First-principles data

| Compound | Symmetry | Case | Method | Result | expt. |
|---|---|---|---|---|---|
| fcc nickel | - | - | SCAN | net magnetization 0.8 μ_B/atom | saturation moment per atom = 0.6 μB (bulk) |
| monoclinic SnSi₂O₆ | C2 | pressurized to 16 GPa | LDA | cell length a 7.389 angstrom; unit cell dimension b 4.566 angstrom; c-axis length 5.340 angstrom; density 5.080 g/cm3; mean nearest-neighbour (NN) spacing 1.643 angstrom; shortest O nearest-neighbour distance 1.590 angstrom | - |
| double perovskite WCoBa₂O₆ | - | - | PBE | average DOS within approximately ±0.2 eV of the Fermi level 0.474 states/eV per atom; spin polarisation in the vicinity of the Fermi level -100 %; maximum spin magnetic moment on a single atom 2.685 μB | ordered moment = 2 μB (cubic double perovskite, rock-salt ordered, powder, for Co, 2 K, neutron diffraction) |
| cubic zirconium carbide | - | +3% [001] uniaxial strain | PET-MAD-S 1.6 (machine-learned potential) | lowest Γ-point phonon frequency excluding acoustic modes (imaginary reported as negative) 308.5 cm⁻¹ | - |
| hexagonal gallium nitride | P6₃/mmc | starting from the NiAs-type structure | PET-OMAD-S (machine-learned potential) | relative energy vs. the wurtzite polymorph 569.8 meV/atom | - |
| monoclinic ordered Sn₀.₂₅Si₀.₂₅Ge₀.₅ | Cm | Cm ordering, 61% unlike pairs | GFN1-xTB (tight binding) | V/N 25 Å^3/atom | - |
| 2H beta-gallium selenide | - | under biaxial strain of +2% in the (0001) plane | LDA | calculated electronic band gap 0.3 eV | unstrained GaSe (P63/mmc): band gap = 1.94 eV (photoconductivity onset) |
| tetragonal ordered Mg₀.₇₅Zn₀.₂₅O | P4/mmm | - | PET-OMAD-S+D3(BJ) (machine-learned potential) | V/N 9 Å^3/atom | - |
| tetragonal Ni₆FeMn | P4/mmm | under biaxial strain of +1.6% in the (001) plane | LDA | V/N 10 Å^3/atom | - |
| orthorhombic GaInNSb | Pmm2 | - | PBE | average DOS within approximately ±0.2 eV of the Fermi level 0.307 states/eV per atom; mean magnitude of the group velocity on the Fermi surface 7.103 10⁵ m/s | - |
| HfTiNb2N4 | P2/m | +1% uniaxial strain along [010] | PBEsol | d_max from Nb to its first coordination shell 2.234 angstrom; average Poisson strain -0.286 % | - |
| Mo | Im-3m | +0.8% biaxial strain in the (001) plane | PBE | density 10.01 g/cm3; mean nearest-neighbour (NN) spacing 2.745 angstrom; shortest Mo nearest-neighbour distance 2.745 angstrom; d_max from Mo to its first coordination shell 2.745 angstrom; lattice strain perpendicular to the (001) planes -0.492 % | unstrained Mo (bcc, Im-3m): density = 10.24 g/cm³ (293 K) |